Calculated properties

Task: estimate the r2SCAN meta-GGA result for NiAs-type STi.
Answer: average volume per atom 14.8 A^3/atom
Experimentally, it has a volume of 15.18 Å³/atom (diffraction).